Formula & Space group & Case & Theory & Remark & Result & experimental value \\
\hline
KSbF6 & Fm-3m & - & SevenNet-0 (machine-learned potential) & - & isotropic shear modulus μ (Hill approximation) 1.18 GPa; Young's modulus (Voigt–Reuss–Hill average) 3.37 GPa; elastic stiffness coefficient c11 11.54 GPa; elastic stiffness coefficient c12 5.40 GPa; elastic stiffness coefficient c44 0.55 GPa; ν_VRH 0.424 & - \\
Ni4Cu3 & I4/mmm & - & r2SCAN & doubtful & ΔH_f 0.1 eV atom⁻¹ & - \\
K4WO5 & I4 & (110) in-plane biaxial strain of +1% & PET-OMat-S (machine-learned potential) & - & energy difference ΔE with respect to the unstrained lattice 0.074 meV per atom; average in-plane stress (σ_xx + σ_yy)/2 (tensile > 0) 0.110 GPa & - \\
Ca4Zn2N2BiSb & P4/mmm & - & HSE06 & - & computed band gap 0.0 eV & - \\
Hg3S2Se & P-4m2 & - & Stillinger-Weber (force field) & - & lowest ω_opt(Γ) (< 0 if imaginary) 33.27 cm^-1 & - \\
PtPd2Cu & P4/mmm & - & PET-MAD-S 1.6 (machine-learned potential) & - & average volume per atom 14 A^3/atom & - \\
V2Pt3 & Immm & (100) in-plane biaxial strain of -3% & PBEsol & - & average volume per atom 14 A^3/atom & - \\
ZrCoNiCu & Pmmm & cell parameters taken from TiCoNiCu & LDA & - & net spin moment 0.0 μB per atom & - \\
LiGeBiSe3 & P3m1 & - & MS2 & - & ΔH_f -0.5 eV atom⁻¹ & - \\
ZrMnZn3Hg & R3m & +1.6% [0001] uniaxial strain & HSE12s & - & average DOS within approximately ±0.2 eV of the Fermi level 0.473 states/eV per atom; spin polarization P close to the Fermi level -5.58 %; largest local spin magnetic moment μ_spin 4.481 Bohr magnetons & - \\
SrMn2N3 & Cmcm & -1.5% biaxial strain in the (010) plane & r2SCAN & - & longest Mn bond length in the first coordination shell 1.909 angstrom; strain perpendicular to the (010) plane 1.640 % & - \\
C5H4As2O3Se2 & P-1 & at 2 GPa & r2SCAN+D4 & - & average electron effective mass 1.39 mₑ & - \\
Zn2HgSSe2 & Cmc21 & - & PBEsol & - & isotropic shear modulus μ (Hill approximation) 23.77 GPa; Young's modulus (Voigt–Reuss–Hill average) 63.39 GPa; ν_VRH 0.333; longitudinal sound velocity v_l (polycrystalline) 3.913 km s⁻¹; isotropic aggregate V_S 1.958 km s⁻¹ & - \\
V6CrRu & P4/mmm & - & MS-PBEl & - & average DOS within approximately ±0.2 eV of the Fermi level 1.050 states/eV per atom & - \\
Ag2CdGeSe2Te2 & Fmm2 & - & SevenNet-0 (machine-learned potential) & - & isotropic shear modulus μ (Hill approximation) 7.81 GPa; Young's modulus (Voigt–Reuss–Hill average) 21.98 GPa; ν_VRH 0.408; longitudinal sound velocity v_l (polycrystalline) 2.997 km s⁻¹; isotropic aggregate V_S 1.182 km s⁻¹; Debye temperature Θ_D from the average sound velocity 128.0 K & - \\
MgTlAlTe4 & I-4 & - & r2SCAN & - & ρ 5.243 g/cc; mean distance to the closest neighbouring atom 2.698 angstrom; a-axis lattice constant 6.219 angstrom; cell parameter along the c axis 12.55 angstrom; mean bond length between the Tl site and its 4 nearest neighbours 2.895 angstrom & - \\
C24H28N2O4 & C2/c & 2 GPa & r2SCAN+rVV10 & - & average electron effective mass 1.39 mₑ & - \\
Mg2AsBiO6 & R3 & - & LDA & - & computed band gap 2.5 eV & - \\
ZnP2 & R3m & cell parameters taken from HgP2 & rev-vdW-DF2 & - & isotropic shear modulus μ (Hill approximation) 12.17 GPa; Young's modulus (Voigt–Reuss–Hill average) 29.41 GPa; elastic stiffness coefficient c11 89.91 GPa; elastic stiffness coefficient c12 9.68 GPa; elastic stiffness coefficient c13 0.99 GPa & unstrained ZnP2 (P41212): shear modulus 39.3 GPa (single crystal, ultrasonic velocities) \\
RbCuWO4 & I-4 & (001) in-plane biaxial strain of +3% & HSE06 & - & a-axis lattice constant 6.093 angstrom; cell parameter along the c axis 7.679 angstrom; ρ 4.624 g/cc; mean distance to the closest neighbouring atom 2.018 angstrom; shortest Rb–neighbor distance in the first coordination shell 3.138 angstrom; longest Rb bond length in the first coordination shell 3.163 angstrom & - \\
SrCd2Pt & Cmcm & - & HSE06 & - & ΔH_f -0.6 eV atom⁻¹ & - \\
BaCo2Si & Pmmn & - & MACE-MPA-0 (machine-learned potential) & - & isotropic shear modulus μ (Hill approximation) 26.33 GPa; Young's modulus (Voigt–Reuss–Hill average) 69.75 GPa; ν_VRH 0.325; longitudinal sound velocity v_l (polycrystalline) 4.204 km s⁻¹; isotropic aggregate V_S 2.142 km s⁻¹; Debye temperature Θ_D from the average sound velocity 261.1 K & - \\
Cu3BiO4 & I-42m & - & HSE06 & - & net spin moment 0.2 μB per atom & - \\
BaSrInVO6 & F-43m & - & AM05 & - & average electron effective mass 2.08 mₑ & - \\